With GFN1-xTB (tight binding), we obtain for titanium dioxide(B) in C2/m, no. 12 (under biaxial strain of +0.75% in the (100) plane) a volume of 11 A^3/atom. In experiments on unstrained TiO2 (P42/mnm), the volume is 10.38 Å³/atom (diffraction).
Calculations on Ti2TaNbN4 in P2/m with PBE yield a volume of 10 A^3/atom.
With PET-MAD-S 1.6 (machine-learned potential), we obtain for PbMgSSe in Pmm2, no. 25 a volume of 26 A^3/atom.
Calculations on SnSi3O8 in P3 (+1.5% biaxial strain in the (0001) plane) with rigid-ion Morse (force field) yield a volume of 19 A^3/atom.
Calculations on GST in Cm, no. 8 with PET-OMat-S (machine-learned potential) yield a volume of 32 A^3/atom.
Calculations on molybdenum chromium oxide (MoCrO6) in Amm2, no. 38 (under biaxial strain of -1.5% in the (001) plane) with MACE-MPA-0 (machine-learned potential) (remark: doubtful: it relaxed to a cell whose proportions differ from the given one's by over 8%) yield a volume of 16 A^3/atom.
With MACE-MPA-0 (machine-learned potential), we obtain for Hf3Mo3CN5 in P3m1, no. 156 a volume of 11 A^3/atom.
With PBEsol, we obtain for calcium ruthenium trioxide in Cmcm, no. 63 a volume of 11 A^3/atom. When CaRuO3 (Pnma) is measured, the volume is 11.29 Å³/atom (diffraction).
Calculations on SiGe in P-3m1, no. 164 with MACE-MPA-0 (machine-learned potential) yield a volume of 22 A^3/atom.
With PBEsol, we obtain for K6CSe in R-3m, no. 166 a volume of 43 A^3/atom.
Calculations on intermetallic WTaFe2 in Fm-3m, no. 225 with SevenNet-l3i5 (machine-learned potential) yield a volume of 14 A^3/atom.
With MACE-MPA-0 (machine-learned potential), we obtain for GeZn2O3 in P3m1 a volume of 14 A^3/atom.